DFT results

Within DFT-HSE06, ScCuS2 (space group P-421m) is found to have a volume of 18 Å³ per atom. As measured, ScCuS2 (P3m1) has a volume of 18.40 Å³/atom (diffraction).

CdIn2O6Si (space group R3) (+2.25% biaxial strain parallel to (0001)) was studied in DFT-PBEsol, where its volume equals 12 Å³ per atom.

Within PET-OMAD-S (machine-learned potential), Pb4SnSe2Te3 (space group R3m) is found to have a volume of 31 Å³ per atom.

Within HISS, NPY10 (space group P2/m) (+2% biaxial strain parallel to (001)) is found to have a volume of 31 Å³ per atom.

V2Ru (space group P4/mmm) was studied in optB86b-vdW, where its volume equals 13 Å³ per atom.

Within DFT-HSE06, Hg2WO4 (mercurous tungstate) (space group C2/c) is found to have a volume of 17 Å³ per atom.

Heusler-type trimanganese silicide ([001] axis strained uniaxially by -3.6%) was studied in AM05, where its volume equals 11 Å³ per atom. When unstrained Mn3Si (Fm-3m) is measured, the volume is 11.67 Å³/atom (diffraction).

Within vdW-DF3-opt1, AlBO4Zn (space group I-4) (at a pressure of 8 GPa) is found to have a volume of 10 Å³ per atom.

Within HISS, AgAuIn3Sn (space group Pmm2) (at a pressure of 3 GPa) is found to have a volume of 23 Å³ per atom.

Within DFT-r2SCAN, Cd2PbS2Te (space group Imm2) is found to have a volume of 30 Å³ per atom.

scheelite-type calcium tungsten oxide was studied in DFT-r2SCAN, where its volume equals 13 Å³ per atom. As measured, CaWO4 (I41/a) has a volume of 13.04 Å³/atom (298 K, diffraction).

Within rigid-ion Morse (force field), MgO3Zn2 (space group I-4m2) (at a pressure of 6 GPa) is found to have a volume of 11 Å³ per atom.